First-principles data

With r²SCAN, we obtain for WAl5 [R32] (+1.2% uniaxial strain along [1-100]) an average volume per atom of 15.2 Å3/atom.

Calculations on CdSiF6 [R-3] (-2% biaxial strain in the (10-10) plane) with HSE06 yield an average volume per atom of 13.0 Å3/atom.

With PBEsol, we obtain for W4Ag [I4/m] an average volume per atom of 15.9 Å3/atom.

Calculations on ordered Hg0.5Zn0.5S [P3m1] with PBEsol yield an average volume per atom of 22.1 Å3/atom.

With MACE-MPA-0 (machine-learned potential), we obtain for BaMnGa2Ge [P4/mmm] an average volume per atom of 22.4 Å3/atom.

Calculations on cubic gallium mononitride with LDA yield an average volume per atom of 11.5 Å3/atom. As measured, GaN (P63mc) has a volume of 11.52 Å³/atom (diffraction).

Calculations on SnTi2S2Se4 [C2] with rVV10 yield an average volume per atom of 23.4 Å3/atom.

With HSE06, we obtain for HfNi2Cu3 [Cmmm] an average volume per atom of 13.2 Å3/atom.

Calculations on Ti2TaNbGe4As4 [I4mm] with LDA yield an average volume per atom of 16.2 Å3/atom.

With rigid-ion Morse (force field), we obtain for pyrite-type tin(IV) oxide [Pa-3] (+0.5% uniaxial strain along [111]) an average volume per atom of 11.1 Å3/atom. Experimentally, unstrained SnO2 (P42/mnm) has a volume of 11.92 Å³/atom (diffraction).

With PET-OMat-S (machine-learned potential), we obtain for rocksaline MgMoN2 (+2% uniaxial strain along [0001]) an average volume per atom of 10.0 Å3/atom. As measured, unstrained MgMoN2 (P63/mmc) has a volume of 9.68 Å³/atom (298 K, diffraction).

With r²SCAN, we obtain for ordered Si2.25Ge0.75N4 [P1] an average volume per atom of 10.9 Å3/atom.

Calculations on TaNb2W3 [P4/mmm] with r²SCAN yield an average volume per atom of 16.8 Å3/atom.

With HSE06, we obtain for HfNb3P4 [Pm-3m] an average volume per atom of 16.4 Å3/atom.

With rVV10, we obtain for In2SnGeTe6 [P31m] an average volume per atom of 34.2 Å3/atom.

Calculations on ScZrBi [I4/mmm] with r²SCAN yield an average volume per atom of 24.2 Å3/atom.

Calculations on CaLa2Cu [P4/mmm] with WC yield an average volume per atom of 31.1 Å3/atom.

With PET-MAD-S 1.6 (machine-learned potential), we obtain for Fr2NbSeI4Cl [I4mm] an average volume per atom of 40.7 Å3/atom.

With r²SCAN, we obtain for Al7As4Sb3 [R3m] an average volume per atom of 25.6 Å3/atom.

With PBEsol, we obtain for KNaLiVS4 [I-4] an average volume per atom of 23.4 Å3/atom.

Calculations on Sc3Hf2AlRh6 [Immm] (-2.4% biaxial strain in the (010) plane) with PBEsol yield an average volume per atom of 15.9 Å3/atom.

With HISS, we obtain for TiV2TaC4 [R3m] an average volume per atom of 9.5 Å3/atom.

With r²SCAN, we obtain for MgLa4Ga [P4/mmm] an average volume per atom of 31.4 Å3/atom.

With r²SCAN, we obtain for FeGa2Si [P63/mmc] (-3.6% biaxial strain in the (0001) plane) an average volume per atom of 12.8 Å3/atom.